First-principles data

rhombohedral Ga2TeSe [R3m, no. 160], atomically thin sheet, 1 layer | DFT (LDA) | calculated bandgap 1.20 eV [lab value: GaTe0.5Se0.5 (alloy, monoclinic, C2/m): band gap 1.8 eV (nanostructure, photoluminescence)]
Ga2NP [P3m1], (11-20) surface, 3.6 Å film | PW91 | calculated bandgap 2.29 eV